When ordered Ga0.75Al0.25N (space group Pm) (biaxially strained by -1% in the (001) plane) is calculated with GGA-PBEsol, the mean atomic volume is 11.0 Å^3/atom.
We ran rev-vdW-DF2 on AlBN2 (space group P-6m2) and found that its mean atomic volume is 11.4 Å^3/atom.
When Al2AsPO8 (space group P222) is calculated with PBE+D3(BJ), the mean atomic volume is 14.6 Å^3/atom.
We ran PET-OMAD-S+D3(BJ) (machine-learned potential) on GeSi2O6 (space group C2) ([001] axis strained uniaxially by -1.6%) and found that its mean atomic volume is 12.5 Å^3/atom.
We ran MACE-MPA-0 (machine-learned potential) on Ag6AlSb (space group Pmm2) and found that its mean atomic volume is 18.7 Å^3/atom.
We ran GGA-PBEsol on AlInGa2O6 (space group R3) and found that its mean atomic volume is 10.2 Å^3/atom.
When rock salt CaS (biaxially strained by +0.75% in the (001) plane) is calculated with PBE+D3, the mean atomic volume is 23.2 Å^3/atom. In the lab, unstrained CaS (Fm-3m) shows a volume of 23.03 Å³/atom (diffraction).
When Mn3AsC (space group Pm-3m) is calculated with MACE-MPA-0 (machine-learned potential) (remark: not the ground state), the mean atomic volume is 12.1 Å^3/atom.
When hexagonal diamond Si is calculated with DFT-LDA, the mean atomic volume is 19.6 Å^3/atom. As measured, Si (Fd-3m) has a volume of 20.02 Å³/atom (diffraction).
We ran GGA-PBEsol on Hf2Ti5N7 (space group Immm) and found that its mean atomic volume is 9.9 Å^3/atom.
When Tl3SbCl6 (space group Fm-3m) (P = 1.5 GPa) is calculated with PET-OMat-S (machine-learned potential), the mean atomic volume is 33.9 Å^3/atom.
We ran CHGNet 0.3.0 (machine-learned potential) on NbCd (space group Pmma) (biaxially strained by +0.5% in the (001) plane) and found that its mean atomic volume is 19.4 Å^3/atom.
We ran PET-OMat-S (machine-learned potential) on In3Ga2Al2As7 (space group R3m) (-0.5% biaxial strain in the (0001) plane) and found that its mean atomic volume is 26.0 Å^3/atom.
We ran DFT-LDA on Mg6CdZnSe8 (space group C2/m) and found that its mean atomic volume is 20.2 Å^3/atom.
We ran GGA-PBEsol on Ni4AgCuSn2 (space group R-3m) (+1.5% uniaxial strain along [0001]) and found that its mean atomic volume is 13.6 Å^3/atom.
We ran r²SCAN on delta1-MoN ([1-100] axis strained uniaxially by -1%) and found that its mean atomic volume is 10.1 Å^3/atom. In the lab, unstrained MoN (P63mc) shows a volume of 10.01 Å³/atom (diffraction).
When Hf2CN (space group Pmmn) is calculated with PET-MAD-S 1.6 (machine-learned potential), the mean atomic volume is 12.1 Å^3/atom.
When HfZr2O6 (space group Immm) is calculated with PET-OMAD-S (machine-learned potential), the mean atomic volume is 10.7 Å^3/atom.
We ran rVV10 on ordered Mo0.5W0.5Te2 (space group C2/m) ([010] axis strained uniaxially by -0.5%) and found that its mean atomic volume is 26.5 Å^3/atom.
We ran EAM (force field) on Fe4Co3Ni (space group I4/mmm) and found that its mean atomic volume is 11.4 Å^3/atom.
We ran GGA-PBE on ordered NiGe0.5Si0.5 (space group P2_1/m) (P = 8 GPa) and found that its mean atomic volume is 12.4 Å^3/atom.
We ran GGA-PBEsol on Sr2HfSnO6 (space group I4/m) (+1.5% biaxial strain in the (001) plane) and found that its mean atomic volume is 13.6 Å^3/atom.
We ran GGA-PBEsol on GeSi2C2Sn (space group Imm2) (P = 3 GPa) and found that its mean atomic volume is 14.6 Å^3/atom.
We ran MACE-MPA-0 (machine-learned potential) on La2ZnZr3O10 (space group I-4m2) and found that its mean atomic volume is 14.7 Å^3/atom.